Calculated properties

HgZn2PAs in P4mm
functional: PBE
remark: doubtful
average nearest-neighbor distance: 2.559 angstrom
a-axis lattice constant: 3.977 angstrom
c-axis lattice parameter: 7.082 angstrom
⟨d⟩ from the Hg site to its 9 NNs: 3.207 angstrom

PtRu₁₁ in Pmm2, +1.5% [100] uniaxial strain
functional: LDA
near-Fermi-level density of states (DOS, window half-width ≈ 0.4 eV): 0.879 states/eV per atom

AgBiO2 in P4mm
functional: LDA
ΔH_f: -0.82 eV/atom

Hf2RuNi in Immm
functional: PBE
atomic volume: 16.6 Å^3/atom

F₂HP in P2₁2₁2₁, at p = 3 GPa
functional: HSE06@PBE
computed energy gap: 3.60 eV

MnO2 in P42nm
functional: revPBE
remark: doubtful
direction-averaged hole mass m_h (harmonic mean): 2.168 m_0

BiSb₂ScTe₆, free-standing 2D crystal, isotropic in-plane strain of +1%
functional: PBEsol
average nearest-neighbor distance: 2.946 angstrom
z_max − z_min of the atomic positions: 7.231 angstrom
d_min(Bi–first shell): 2.966 angstrom
maximum distance from Bi to its first-shell neighbors: 3.295 angstrom

C₄Ge₂Si₅Zr in R3
functional: MACE-MPA-0 (machine-learned potential)
minimum optical phonon frequency ω_min at the Γ point (imaginary modes negative): 102.2 cm-1

Mo₂NbP₄Ta in P3m1
functional: PBEsol
ΔH_f: -0.87 eV/atom

Ga3ScO6 in Cm
functional: PBEsol
effective mass of electrons: 0.30 m_0

Ba₂O₆ReTl in Fm3̄m
functional: SevenNet-0 (machine-learned potential)
ΔH_f: -1.99 eV/atom

CoO₄Sb in I4̄m2, -0.8% equibiaxial strain in (100)
functional: LDA
remark: doubtful
maximum atom-resolved spin moment: 0.541 μ_B

ScGa2B3N6 in Cm
functional: PBEsol
total (electronic + ionic) dielectric constant: 14.4

HfSeTe, sheet
functional: PBE
near-Fermi-level density of states (DOS, window half-width ≈ 0.2 eV): 0.234 states/eV per atom

Ga₁₈Ni₃V₅ in Cm
functional: PBE
ΔH_f: -0.11 eV/atom

GaP (gallium phosphide) in R3̄m, +0.75% equibiaxial strain in (0001)
functional: PBEsol
remark: doubtful
direction-averaged optical dielectric constant: 12.70
n_∞ (orientational average): 3.563
measured: unstrained GaP (F-43m): electronic permittivity = 9.075 (single crystal), refractive index = 3.45 (at 560 nm)

GeS, sheet, -1.2% uniaxial strain in its plane, at right angles to a shortest lattice vector
functional: PBEsol
E_vac − E_VBM: 4.58 eV

YNiSn in Pnma
functional: PBE
net magnetization: 0.00 μB/atom

TaS₂ (tantalum disulfide), free-standing 2D crystal, isotropic in-plane strain of -1%
functional: PBE
WF: 5.01 eV

PtAl₂ (platinum dialuminide) in I4/mmm, -2% equibiaxial strain in (001)
functional: r2SCAN
near-Fermi-level density of states (DOS, window half-width ≈ 0.2 eV): 0.213 states/eV per atom
mean Fermi velocity ⟨v_F⟩: 9.833 10⁵ m/s
ΔE vs. the undeformed cell: 11.85 meV/atom
mean in-plane stress (negative in compression): -6.562 GPa

t-hafnium oxide, +2% [001] uniaxial strain
functional: PET-OMAD-S (machine-learned potential)
minimum optical phonon frequency ω_min at the Γ point (imaginary modes negative): 69.16 cm-1

CrPtTe4 in P2/m, at 2 GPa
functional: PBE
near-Fermi-level density of states (DOS, window half-width ≈ 0.2 eV): 0.351 states/eV per atom
spin polarisation in the vicinity of the Fermi level: 10.42 %
maximum atom-resolved spin moment: 3.322 μ_B

Ru₂P (diruthenium phosphide) in P6̄2m
functional: SevenNet-l3i5 (machine-learned potential)
minimum optical phonon frequency ω_min at the Γ point (imaginary modes negative): -59.40 cm-1

hexagonal InNi₂ in P6₃/mmc, at p = 4.5 GPa
functional: PBEsol
atomic volume: 13.1 Å^3/atom
measured: InNi2 (P63/mmc) at ambient pressure: volume = 13.56 Å³/atom (diffraction)